First-principles data

- tetragonal Re₂Si (I4/mmm): DFT (PBEsol) lowest zone-centre optic mode frequency (negative when imaginary) 164.8 cm⁻¹
- orthorhombic Ga₂B₃P₅ (Imm2), -1.2% uniaxial strain along [001]: PET-OMAD-S+D3(BJ) (machine-learned potential) V/N 14 A^3/atom
- rhombohedral Zn₂Ga₃AlO₈ (R3̄m), -1.5% biaxial strain in the (0001) plane: MACE-MPA-0 (machine-learned potential) strain energy per atom 5.335 meV/atom, mean in-plane stress σ_∥ (positive = tensile) -5.523 GPa
- orthorhombic zinc metasilicate (Ibam), +1.2% uniaxial strain along [001]: HSE06@PBE theoretical energy gap 5.3 eV
- cubic iron(II,III) oxide (Fd3̄m), +1.6% biaxial strain in the (110) plane, other dimensions held: PET-OMat-S (machine-learned potential) (remark: not the ground state) strain energy per atom 6.189 meV/atom, mean in-plane stress σ_∥ (positive = tensile) 5.247 GPa
- orthorhombic MnFeCo₂Ni₄ (Pmm2), -0.5% biaxial strain in the (010) plane: DFT (PBE) V/N 11 A^3/atom
- trigonal Sn₂Ge₃Pb₃ (P3m1): LAK enthalpy of formation 0.2 eV/atom
- indium monotelluride, sheet, -1% biaxial strain in its plane: DFT (PBE) theoretical energy gap 1.5 eV
- orthorhombic Pb₂AsNbO₆ (Pmm2): mBJ theoretical minimum direct band gap 1.252 eV
- orthorhombic HgZn₃S₂Se₂ (Pmm2): Stillinger-Weber (force field) V/N 23 A^3/atom
- hexagonal MnCoSn₂ (P6/mmm): DFT (PBEsol) net magnetization 0.5 μB/atom
- trigonal Cu₂GaInO₄ (P3̄m1): DFT (PBEsol) B_0 146 GPa
- MgCdCu2O4 (P3m1): SevenNet-0 (machine-learned potential) B_0 116 GPa
- cubic PtInGa (F4̄3m): DFT-LDA electronic density of states near the Fermi level (within about 0.2 eV) 0.381 states/eV per atom, mean Fermi velocity ⟨v_F⟩ 10.84 10⁵ m/s
- tetragonal barium peroxide (I4/mmm), -1% uniaxial strain along [100]: optB88-vdW V/N 17 A^3/atom; vs observed: unstrained BaO2 (I4/mmm): volume = 16.33 Å³/atom (diffraction)
- cubic Cu₂NiAl (Fm3̄m): DFT (PBEsol) (remark: without LO-TO splitting) highest phonon wavenumber at q = 0 (without LO–TO splitting) 312 cm⁻¹